Computed values

1. W₃NbS₈ (space group Pmm2): DFT (LDA) average DOS within approximately ±0.4 eV of the Fermi level 0.233 states/eV per atom
2. Ti₂RuHfO₈ (space group P2), on the lattice of HfZrTi2O8: DFT-PBE (remark: doubtful) average DOS within approximately ±0.4 eV of the Fermi level 0.285 states/eV per atom
3. Al₂NaP (space group P6₂22): DFT-PBE average DOS within approximately ±0.4 eV of the Fermi level 0.296 states/eV per atom
4. AgMn₃N (space group P4̄m2), -1.5% biaxial strain in the (001) plane, other dimensions held: DFT-PBE average DOS within approximately ±0.4 eV of the Fermi level 0.816 states/eV per atom, largest atomic spin magnetic moment 3.076 Bohr magnetons, strain energy per atom 5.465 meV atom⁻¹, average of the two in-plane principal stresses (tension taken as positive) -4.476 GPa [expt.: unstrained AgMn3N (Pm-3m): ordered moment 3.1 μB (powder, for Mn, 4.2 K, neutron diffraction)]